Simulation summary

At the PBEsol+D3(BJ) level, delta-SnAu (-2% biaxial strain in the (0001) plane) shows a cell volume per atom of 21.3 Å³ per atom. Experiment gives unstrained SnAu (P63/mmc) a volume of 22.35 Å³/atom (diffraction).